Simulation summary

At the LDA level, the (101̄0) surface of wurtzite MgTe (thickness t = 11.9 Å) shows an ionization potential (IP) of 6.01 eV. According to LDA, the (100) surface of WTi₅C₆ (space group C2/m) (thickness t = 12.8 Å) has a surface energy of 2.05 J/m^2. At the PBE0@PBE level, a sheet of TlAlBr4 (space group C2/m) (1 layer) shows a calculated lowest direct band-gap energy E_dir of 4.823 eV. At the PBE level, Cu₅Zn₈ (space group I4̄3m) shows a lattice parameter a of 8.887 Å. As measured, it has a = 8.859 Å (γ (D8_2)). At the rSCAN level, the (112̄0) surface of CaPbS₂ (space group R3̄m) (thickness t = 8.1 Å) shows an ionization potential (IP) of 4.64 eV. According to PBE, the (001) surface of Al₄GeO₈ (space group C2/m) (thickness t = 22.7 Å) has a calculated VBM–CBM gap of 2.10 eV. According to r²SCAN, bromine incorporated on the sulfur sublattice (BrS) (site 2 of 2) in α-NaS (space group P6̄2m) (16.7% Br substitution) (remark: doubtful) has a total spin moment per cell of 0.200 Bohr magnetons and a largest atomic spin magnetic moment of 0.097 Bohr magnetons. At the r2SCAN+D3(BJ) level, SbGaSe₂Te (space group R3m) shows a density of states at the Fermi level of 0.117 states/eV per atom. At the PBE level, ordered Zn₀.₂₅Hg₀.₇₅S (space group P4̄3m) (remark: doubtful: it includes the strain energy of another functional's geometry) shows a ΔH_mix relative to ZnS (F4̄3m) and HgS (F4̄3m) of 15.33 meV atom⁻¹. At the r²SCAN level, ordered Mg₀.₅Zn₀.₅O (space group Pmn2₁) shows a calculated VBM–CBM gap of 2.29 eV. In experiments on Mg0.5Zn0.5O (alloy, P63mc), the band gap is 4.5 eV (film). According to r²SCAN, antimony incorporated on the cobalt sublattice (SbCo) in stannite Cu₂CoSnS₄ (1 out of 4) (remark: doubtful: the moment doesn't fit the electron count, so bands are partly filled on this k-mesh) has a total spin moment per cell of 2.666 Bohr magnetons and a largest atomic spin magnetic moment of 2.255 Bohr magnetons. At the WC level, a neutral oxygen vacancy defect (VO) in La₂O₃ (space group P6/mmm) (30-atom cell, O-rich growth conditions) (remark: doubtful: it includes the strain energy of another functional's geometry) shows a formation enthalpy of 6.07 eV. According to r²SCAN, Y₂ScAlN₄ (space group I4/mmm) (remark: doubtful: the cell and its end members may not have kept one structure) has a ΔH_mix relative to YScN₂ (P4/mmm) and YAlN₂ (P4/mmm) of 3.363 meV atom⁻¹. At the PBEsol level, the (100) surface of ordered Sn₀.₅Ge₀.₅O₂ (space group P4̄2₁m) (thickness t = 6.9 Å) shows a surface energy of 1.11 J/m^2. At the PBE level, D8₈ Mn₅Si₃ shows a density of states within about 0.4 eV of the Fermi energy of 0.925 states/eV per atom, a spin polarization around the Fermi energy of -0.11 % and a largest atomic spin magnetic moment of 2.758 Bohr magnetons. Measurements on it find an ordered moment of 2.3 μB (for Mn, the largest of the sites' moments). According to HSE06@PBE, a (001) thin film of HfO₂ (≈10 Å thick, O → Se substitution at the outermost O sites) has a calculated VBM–CBM gap of 3.34 eV. According to PBE, Ge3C (space group P-6m2) has a lattice parameter a of 3.652 Å, a c of 12.51 Å, a calculated density of 5.286 g/cm^3, an average nearest-neighbor distance of 2.134 Å and a separation of the closest pair of atoms of 1.584 Å. According to HSE06@PBE, the (001) surface of GeSiO4 (space group P21) (14.3 Å film) has a calculated VBM–CBM gap of 4.49 eV. According to r²SCAN, a neutral carbon vacancy defect (VC) in TiHfCN (space group R3m) (28-site supercell, all Δμ = 0 relative to the elemental phases) has a formation enthalpy of 1.84 eV. According to PBE+D3(BJ), a neutral Hf vacancy in HfZr2Se6 (space group P-3m1) (36-atom cell, from the pure elements) has a formation enthalpy of 6.99 eV. At the PBEsol level, FePtNi₂ (space group Pmmm) shows a Hill-averaged Poisson ratio of 0.330, a vL (polycrystal) of 5.223 km/s, a S-wave velocity of the polycrystalline material of 2.631 km/s and an elastic Debye temperature θD of 384.4 K. At the PBEsol level, the (010) surface of ordered Sc₀.₅Al₀.₅N (space group C2/m) (thickness t = 7.6 Å) shows an electron affinity of 3.21 eV. At the r²SCAN level, the (001) surface of NaCl-type CaSe (thickness t = 14.7 Å) shows an ionization potential (IP) of 5.00 eV. At the HSE06@PBE level, the (010) surface of MgCd₂SeTe₂ (space group Cm) (thickness t = 4.5 Å) shows a calculated VBM–CBM gap of 3.03 eV. According to PBEsol, a neutral indium vacancy defect (VIn) (site 2 of 3) in ordered In₀.₇₅Al₀.₂₅N (space group P3m1) (32-site supercell, all Δμ = 0 relative to the elemental phases) has a formation enthalpy of 6.38 eV. According to PBEsol, Ga₃As₂PO₁₂ (space group C2) has an incompressibility of 35 GPa. According to PBE+D3(BJ), Sb substituting for Se (4-fold site) in K4SrSe2F2 (space group P4/mmm) (12.5% Sb) (remark: doubtful) has a c of 14.11 Å and a relative change in mean atomic volume of -1.119 %. At the r²SCAN level, ZrTa₂C₃ (space group P3̄m1) shows an enthalpy of formation of -0.88 eV per atom. At the AM05 level, a neutral Ge vacancy in WGeSi (space group I4mm) (27-atom cell, from the pure elements) (remark: doubtful: it includes the strain energy of another functional's geometry) shows a formation enthalpy of 2.41 eV. According to PBEsol, a (001) thin film of NiH (≈11 Å thick, Ni → V substitution at the outermost Ni sites) has a density of states within about 0.2 eV of the Fermi energy of 0.608 states/eV per atom. According to PBEsol, Si substituting for As (next to 4 Nb and 2 Ta) in TaNb5As3P3 (space group Cm) (16.7% Si) has a density of states within about 0.4 eV of the Fermi energy of 0.301 states/eV per atom. According to r²SCAN, a neutral tungsten self-interstitial (Wᵢ) in ordered WS₁.₂₅Se₀.₇₅ (space group P3m1) (36-site supercell, all Δμ = 0 relative to the elemental phases) (remark: doubtful: it includes the strain energy of another functional's geometry) has a formation enthalpy of 3.93 eV.